Calculated properties

Within PBE+U, orthorhombic GdRhB2 in Pnma, no. 62 is found to have an E_f of -0.65 eV/atom.

tetragonal Mn3PtN in P-4m2, no. 115 was studied in PET-OMat-S (machine-learned potential), where its average volume per atom equals 12.6 Å³/atom. Measurements on Mn3PtN (Pm-3m) find a volume of 12.53 Å³/atom (diffraction).

cubic CsTlCl3 in Pm-3m, no. 221 was studied in DFT-r2SCAN, where its calculated electronic band gap equals 0.00 eV. Experimentally, CsTlCl3 (double perovskite) has a band gap of 2.5 eV (indirect).

rhombohedral BaSc2HfO6 in R32, no. 155 was studied in DFT-PBE (remark: doubtful), where its average of the 3 shortest interatomic distances from the Hf site equals 2.001 Å.

NaGaTe2 in I-42d was studied in DFT-PBEsol, where its average volume per atom equals 33.1 Å³/atom.

Within DFT-HSE06, orthorhombic K2MnPI in Ima2, no. 46 (spins ferromagnetic) is found to have a net spin moment of 1.00 μ_B/atom.

Within DFT-HSE06, CuAu-I ordered InGaAs2 in P-4m2 (-1.5% biaxial strain in the (001) plane) is found to have a calculated electronic band gap of 0.45 eV. In the lab, Ga0.5In0.5As (alloy, F-43m) shows a band gap of 0.72 eV (polycrystal, 300 K, direct, n = 5e16 to 2.5e18 cm-3, photoconductivity).

Within DFT-PBEsol, WSiC2 in P3m1 is found to have an average volume per atom of 11.4 Å³/atom.

A two-dimensional crystal of WMoS4 was studied in DFT-PBE, where its valence band maximum below the vacuum level equals 5.74 eV.

CsKBr2 in R-3m (at 2 GPa) was studied in DFT-PBE, where its G_VRH equals 7.52 GPa, its Young's modulus (Voigt–Reuss–Hill average) equals 20.12 GPa, its c11 equals 29.97 GPa, its c12 equals 12.55 GPa and its c13 equals 18.70 GPa.

Within PET-OMAD-S (machine-learned potential), Hg4S2SeTe in Pmmm is found to have an E_f of -0.05 eV/atom.

rhombohedral TiWCN in R3m, no. 160 was studied in r2SCAN+SOC, where its average DOS within approximately ±0.2 eV of the Fermi level equals 0.319 states/eV per atom and its mean Fermi speed equals 6.258 10⁵ m/s.

Within vdW-DF-C09, SnGeS2 in Pmn21 is found to have an average volume per atom of 21.9 Å³/atom.

Within revTPSS, Cd5SeTe4 in I4/mmm is found to have an average DOS within approximately ±0.2 eV of the Fermi level of 0.403 states/eV per atom.

Within SCAN, orthorhombic Hg3Sb in Pmmm, no. 47 (at 2 GPa) is found to have an average DOS within approximately ±0.2 eV of the Fermi level of 0.395 states/eV per atom and a mean Fermi speed of 9.423 10⁵ m/s.

Within DFT-PBEsol, orthorhombic FePdNi in Imm2, no. 44 is found to have an average volume per atom of 12.2 Å³/atom.